DFT results

## Cu₂AuPd (space group R3m, #160)
PET-OMat-S (machine-learned potential) results
average volume per atom: 14.5 Å³/atom

## TiMnIrSn (space group F-43m)
HSE12 results
average volume per atom: 14.7 Å³/atom

## CdBr₂ (space group Fm3̄m, #225)
MS-B86bl results
average volume per atom: 29.0 Å³/atom

## Cu₂MgGeSe₄ (space group I4̄2m, #121)
PET-OMat-S (machine-learned potential) results
average volume per atom: 23.3 Å³/atom

## Cu3Au-type Ni₃Mn, under uniaxial strain of -1% in the [001] direction
PET-OMat-S (machine-learned potential) results
average volume per atom: 11.2 Å³/atom
experimental value: unstrained Ni3Mn (Pm-3m): volume 11.60 Å³/atom (diffraction)

## TiMo2Al (space group F-43m)
MACE-MPA-0 (machine-learned potential) results
average volume per atom: 15.5 Å³/atom

## SnAlMg₆ (space group Amm2, #38)
DFT (LDA) results
average volume per atom: 21.5 Å³/atom

## Ni2AuAl (space group P4/mmm)
OFR2 results
average volume per atom: 12.6 Å³/atom

## RhNiF₆ (space group R3̄, #148)
PET-OMat-S (machine-learned potential) results
average volume per atom: 12.6 Å³/atom

## Ga₄N₃As (space group P3m1, #156), under uniaxial strain of +3% in the [11̄00] direction
GFN1-xTB (tight binding) results
average volume per atom: 15.9 Å³/atom

## Mg2La4TlGaN2 (space group I4/mmm)
PET-OMat-S (machine-learned potential) results
average volume per atom: 23.5 Å³/atom

## InAl2GaAsBi3 (space group Pm), at 1 GPa
DFT-PBEsol results
average volume per atom: 30.2 Å³/atom

## RhCo5 (space group P4/mmm)
r2SCAN+rVV10 results
average volume per atom: 11.4 Å³/atom

## tetragonal Cu₃AsS₄
r2SCAN+rVV10 results
average volume per atom: 17.9 Å³/atom
experimental value: Cu3AsS4 (Pmn21): volume 18.37 Å³/atom (diffraction)

## InN (space group F-43m), -4.5% biaxial strain in the (110) plane
DFT-r2SCAN results
average volume per atom: 14.8 Å³/atom
experimental value: unstrained InN (P63mc): volume 15.39 Å³/atom (diffraction)

## ZnPdRhIn (space group F4̄3m, #216)
optB88-vdW results
average volume per atom: 15.8 Å³/atom